| formula | space group | theory | computed band gap [eV] | measured |
|---|---|---|---|---|
| CuRuO(AsO<sub>4</sub>) | P-1, No. 2 | r2SCAN | 0.16 | - |
| K<sub>5</sub>UO<sub>6</sub> | C2/m, No. 12 | r2SCAN | 0.32 | - |
| Cu<sub>2</sub>In<sub>2</sub>SeS<sub>3</sub> | C2, No. 5 | GW (G0W0@HSE06) | 1.35 | CuInSe0.5S1.5 (alloy, I-42d): band gap = 1.33 eV (film, 295 K, optical transmission) |
| NaPuWMoO<sub>8</sub> | I-4, No. 82 | HSE06 | 2.62 | - |
| H-type La<sub>2</sub>Si<sub>2</sub>O<sub>7</sub> | P-1, No. 2 | GW (G0W0@r2SCAN) | 7.73 | - |
| Cu<sub>3</sub>Co<sub>4</sub>O<sub>12</sub> | Im-3, No. 204 | HSE06 | 0.60 | - |
| RbZn<sub>2</sub>F<sub>6</sub> | P-31m, No. 162 | HSE06 | 0.53 | - |
| LiAgRhCl6 | P-31c | HSE06 | 0.36 | - |
| KPbFeOF<sub>6</sub> | P2<sub>1</sub>/m, No. 11 | HSE06 | 4.14 | - |
| LaPdScSe<sub>3</sub> | P2<sub>1</sub>/m, No. 11 | GW (G0W0@HSE06) | 0.39 | - |
| Lu2O2(O2) | C2/m | GW (G0W0@r2SCAN) | 6.57 | - |
| Cu<sub>2</sub>HgGeSe<sub>2</sub>S<sub>2</sub> | Fmm2, No. 42 | GW (G0W0@HSE06) | 1.05 | - |